Crystal & Space group & System & observed & Method & Remark & Result \\
\hline
Li$_2$BaMo$_2$O$_8$ & No. 15 & - & - & r²SCAN & - & magnetic moment 0.00 μ_B/atom \\
FeBeGe & No. 107 & temperature: 300 & - & Boltzmann equation in r2SCAN & - & Tr(κ$_L$)/3 (r2SCAN, T = 300 K) 17.2 W/(m·K); minimum principal component of κ$_{ph}$(300 K) from the BTE at the r²SCAN level 15.04 W/(m·K); κ$_L$ anisotropy (max/min) at room temperature from the r²SCAN phonon BTE 1.21; r2SCAN Boltzmann-equation mean phonon linewidth relative to frequency at room temperature 0.87 %; coherence fraction κ$_C$/(κ$_P$ + κ$_C$) at room temperature from r2SCAN BTE calculations 0.34 % \\
HgAsP & No. 92 & temperature: 600, bands: hse06, carriers: holes, doping: 19 & - & strained cells' stresses (r2SCAN) & - & longitudinal elastic stiffness given to AMSET 88 GPa \\
ZnGe(BO3)2 & R-3 & - & - & DD-r2SCANH with spin-orbit coupling & - & difference between the lowest direct and fundamental band gaps (E$_{dir}$ − E$_g$) in DD-r2SCANH 0.12 eV \\
inverse spinel magnesium thioindate & No. 74 & bands: hse06, direction: fastest, kelvin: 300, field: 100, length: 50 & - & ensemble Monte Carlo (on r2SCAN's valleys corrected by HSE06) & - & electron peak velocity v$_{peak}$ 1.96 10⁷ cm/s; field E at which electron v$_d$ reaches 90% of v$_{max}$ 52 kV/cm; percentage fall in electron velocity from its maximum on doubling the field 20 %; electron v$_d$ (100 kV/cm) 1.81 10⁷ cm/s; average energy per electron in an electric field of 100 kV/cm 0.505 eV; mean electron velocity over the first 50 nm of travel (E = 100 kV/cm) 2.40 10⁷ cm/s \\
stannite-type Cu$_2$HgGeS$_4$ & - & - & - & r²SCAN & - & maximum directional lattice thermal conductivity at room temperature from the Boltzmann transport equation with r2SCAN 2.12 W/(m·K) \\
Cs$_6$Ba$_2$Pd & No. 164 & - & - & r2SCAN+rVV10 & - & theoretical density 2.64 g/cm3; formation energy ΔE$_{cp}$ relative to the most competing phases 48 meV atom⁻¹; E$_{coh}$ 1.60 eV per atom; total DOS at the Fermi energy 0.94 per eV per atom \\
PdTe2 & P-3m1 & - & volume 23.90 Å³/atom (113 K, diffraction) & optB86b-vdW & - & average volume per atom 24.6 Å³ per atom \\
Co$_4$Cr$_2$O$_9$ & No. 150 & - & - & HSE & - & computed min. direct gap 3.46 eV \\
3C-carborundum & - & temperature: 300 & thermal conductivity 4.9 W/(cm K) (β) & HSE & - & phonon thermal conductivity along c at room temperature from Boltzmann transport calculations with the HSE06 hybrid functional 517.82 W/(m·K); relative increase in HSE06 κ$_{ph}$ at room temperature with all elements monoisotopic 18.8 % \\
CuFeO2 & Pna21 & - & CuFeO2 (delafossite, rhombohedral, R-3m): saturation moment per atom 1.25 μB (powder, in a saturating field, 8 K, pulsed-field magnetization) & r2SCAN+U & - & magnetic moment 0.00 μ_B/atom \\
CuCdAuSiTe$_4$ & No. 82 & temperature: 300 & - & Boltzmann equation in PET-OMat, on a structure that the potential relaxed and DFT didn't & - & orientationally averaged κ$_{ph}$ at room temperature from the BTE with MLIP force constants 0.48 W/(m·K); lattice contribution to the thermal conductivity at room temperature, maximum over all directions (Boltzmann transport, machine-learnt potential) 0.50 W/(m·K); lowest directional lattice thermal conductivity at room temperature from the Boltzmann transport equation with a machine-learning interatomic potential 0.43 W/(m·K); lattice thermal conductivity anisotropy ratio κ$_{max}$/κ$_{min}$ at room temperature (BTE, machine-learned potential) 1.17; MLIP-BTE average κ$_{lat}$ at room temperature with no isotope scattering 0.48 W/(m·K); average phonon broadening relative to mode frequency at room temperature from the BTE with a machine-learning force field 7.58 % \\
chalcopyrite magnesium silicon arsenide & - & - & optical gap 1.83 eV (at an unstated temperature) & HSE & - & computed min. direct gap 1.81 eV \\
BiO(IO$_3$) (bismuthyl iodate) & No. 29 & - & volume 14.96 Å³/atom (296 K, diffraction) & r2SCAN+rVV10 & - & average volume per atom 14.7 Å³ per atom \\
CoPN$_2$ & No. 43 & - & - & r²SCAN & - & magnetic moment 0.50 μ_B/atom \\
Pb$_2$BiIn$_3$S$_8$ & No. 12 & - & - & r²SCAN & - & magnetic moment 0.00 μ_B/atom \\
monoclinic Cr$_3$Te$_4$ & - & - & - & GGA-PBEsol & - & average transport spin polarization P (phonon scattering only) 13 %; largest phonon-limited transport spin polarisation along any direction 63 %; absolute value of the average spin polarisation of the phonon-limited current 13 %; ρ$_{el}$-ph (T = 300 K, lowest-resistivity direction) 36.74 μΩ-cm \\
MoNO$_2$F$_5$ & No. 1 & - & - & HSE & - & computed energy gap 5.28 eV \\
ZnSc$_2$Mo$_3$N$_6$ & No. 156 & wavelength: 633, thickness: 10 & - & r2SCAN+rVV10, for the best-conducting or the mean polarisation & above a zero of ε1 at 1.35 eV that is too damped to count & lowest plasmon energy (best-conducting or mean polarization) 13.99 eV \\
Ag$_2$CuCo$_3$O$_6$ & No. 164 & - & - & r2SCAN+U & - & theoretical density 7.24 g/cm3; formation energy ΔE$_{cp}$ relative to the most competing phases 9 meV atom⁻¹ \\
BaS$_8$ & No. 5 & - & - & r²SCAN & - & rigidity modulus 7 GPa; elastic modulus (E) 18 GPa \\
KBaBiUO$_7$ & No. 11 & - & - & HSE & - & computed energy gap 3.14 eV \\
CaSmFeO$_4$ & No. 39 & - & - & r2SCAN+U & 4f moments left out & magnetic moment 0.00 μ_B/atom \\
Co$_4$Mn$_{19}$S$_{14}$ & No. 115 & gap: HSE06 & - & Meep, on r2SCAN & - & best focus (BF) difference between two pitches on the photomask 7.0 nm; dense L/S contrast of the mask 99.8 % \\
β-diarsenic tritelluride & - & - & As2Te3 (amorphous): optical gap 0.83 eV (298 K, Tauc gap) & HSE & - & computed energy gap 0.53 eV \\
AgCuGa$_2$Se$_4$ & No. 82 & - & - & r²SCAN & - & maximum directional lattice thermal conductivity at room temperature from the Boltzmann transport equation with r2SCAN 2.23 W/(m·K) \\
Co3AlO6 & R-3 & - & - & r²SCAN & - & average volume per atom 8.5 Å³ per atom \\
In$_4$P$_2$Te$_3$ & No. 44 & - & - & r2SCAN+rVV10 & - & rigidity modulus 21 GPa; elastic modulus (E) 54 GPa \\
LiVO$_2$ & No. 141 & - & - & r²SCAN & - & formation energy from the elements -2.53 eV per atom \\
CaPt$_2$Al$_2$ & No. 139 & - & - & r²SCAN & - & theoretical density 8.59 g/cm3; formation energy ΔE$_{cp}$ relative to the most competing phases -23 meV atom⁻¹; E$_{coh}$ 5.23 eV per atom; total DOS at the Fermi energy 0.39 per eV per atom \\
BeB$_2$S$_4$ & No. 82 & - & - & a fit to the RPA's screening (on r2SCAN's bands) & - & inverse range of the dielectric screening 1.37 Å⁻¹ \\
Ge$_2$SbTe$_2$ & No. 160 & - & - & HSE & - & computed energy gap 0.35 eV \\